Computed values

When Cd4ZnTe5 (No. 160) is calculated with PET-OMAD-S (machine-learned potential), the Voigt–Reuss–Hill shear modulus is 15.20 GPa, the Hill Young's modulus E_H is 40.58 GPa, the elastic stiffness c11 is 63.65 GPa, the elastic stiffness c12 is 29.32 GPa, the elastic stiffness c13 is 27.83 GPa and the elastic stiffness c33 is 72.28 GPa.
When wurtzite silicon carbide (10-10) (film thickness: 10.7 Å, termination: H) is calculated with PET-OMAD-S (machine-learned potential), the surface formation energy with respect to the bulk and H2 molecules is -0.028 J/m2.
When Li2Al2Se3S (No. 6) is calculated with PBE, the average electron effective mass is 0.20 mₑ.
We ran r2SCAN on a neutral missing Ti atom (v_Ti) (site 1 of 2) in Ti2NbN3 (No. 2) (supercell of 24 atoms) and found that its density of states within about 0.4 eV of the Fermi energy is 0.359 states/eV per atom.
When P at the S position (P_S) in α-tin monosulfide (biaxial ε_∥ = +2.4% on (100), doping level 1/16) is calculated with rVV10, the computed maximum bandgap in the neighbourhood of the Fermi energy is 0.861 eV and the computed HOMO-LUMO gap is 0.000 eV. Experiment gives undoped SnS (alpha-SnS, orthorhombic Pnma) a band gap of 1.05 eV.
When cobalt monophosphide (100) (No. 62) (7.5 Å thick) is calculated with PBEsol, the average distance from each atom to its closest neighbor is 2.177 Å, the slab thickness d between the centres of the outermost atoms is 6.750 Å and the shortest interatomic contact is 2.141 Å.
We ran PBEsol on CoNiZrTiO6 (No. 146) and found that its highest spin moment of any atom is 2.498 μB and its ΔE_mix vs. R3 CoNiTi2O6 and R3 CoNiZr2O6 is -1.727 meV atom⁻¹.
When a neutral missing Se atom (v_Se) (site 3 of 3) in WMoSe3Te (No. 156) (24-atom supercell, elemental reference states) is calculated with PBEsol (remark: doubtful: it includes the strain energy of another functional's geometry), the energy of formation is 3.32 eV.
We ran LDA on a neutral S vacancy in Hf2SSeTe2 (P3m1) (24-atom cell, from the pure elements) (remark: doubtful: it includes the strain energy of another functional's geometry) and found that its energy of formation is 4.82 eV.
When the (110) surface of beta-Y2Si2O7 (C2/m) (10.7 Å film) is calculated with PBE, the surface energy is 0.93 J/m2.
When F at the O position (F_O) (next to 1 Nb and 1 Ti) in Pb2TiNbO6 (No. 123) (1 out of 18) is calculated with PBEsol, the density of states within about 0.4 eV of the Fermi energy is 0.322 states/eV per atom.
When a film with its surfaces parallel to the (110) planes of LiAg (around 11 Å in thickness) is calculated with r2SCAN, the density of states within about 0.2 eV of the Fermi energy is 0.290 states/eV per atom.
We ran RPBE on InCu3O2 (No. 166) and found that its density of states within about 0.2 eV of the Fermi energy is 0.050 states/eV per atom.
We ran PBE on a film with its surfaces parallel to the (110) planes of nickel (approximately 9 Å thick, with Pt on the outermost Ni sites) and found that its density of states within about 0.2 eV of the Fermi energy is 1.735 states/eV per atom, its spin polarization ratio near the Fermi energy is -60.35 % and its highest spin moment of any atom is 0.721 μB.
When a neutral missing O atom (v_O) in sodium cuprate(III) (No. 63) (32-atom supercell, elemental reference states) is calculated with SevenNet-0 (machine-learned potential), the energy of formation is 1.93 eV.
When SnPbSi3Ge5 (P1) is calculated with PET-OMat-S (machine-learned potential), the atomic volume is 25.2 Å³/atom.
We ran PBEsol on the (010) surface of Mg2Zn2STe3 (Cm) (4.3 Å film) and found that its surface energy is 0.27 J/m2.
When potassium aluminum molybdate (10-10) (No. 164) (9.7 Å thick) is calculated with HSE06@PBE, the conduction band minimum below the vacuum level is 5.45 eV.
We ran PBEsol on zinc-blende SiGe (110) (film thickness: 11.8 Å, termination: H) and found that its conduction band minimum below the vacuum level is 3.55 eV.
We ran PBEsol on Pd4GeSi3 (No. 6) and found that its heat of formation is -0.59 eV/atom.
We ran PBE+D3(BJ) on Pb at the As position (Pb_As) (next to 6 Te) in arsenic telluride (No. 12) (1 out of 12) and found that its unit cell dimension a is 14.15 Å, its b-axis length is 4.047 Å, its c lattice constant is 9.853 Å, its mean dopant-site bond length (CN = 6) is 3.109 Å and its relative variation of the volume per atom is 1.441 %.
We ran PBEsol on CoAuSi2 (100) (No. 31) (3.5 Å thick) and found that its surface energy is 1.39 J/m2.
We ran PBEsol on a neutral Si antisite on the Ge site (Si_Ge) in Ge3Si3N8 (No. 174) (supercell of 28 atoms) and found that its mean outward displacement of first-shell atoms from the defect site is -0.080 Å and its maximum host-atom displacement Δr_max is 0.087 Å.
We ran PBEsol on zirconium germanate (No. 119) (remark: doubtful: it includes the strain energy of another functional's geometry) and found that its heat of formation is -2.52 eV/atom.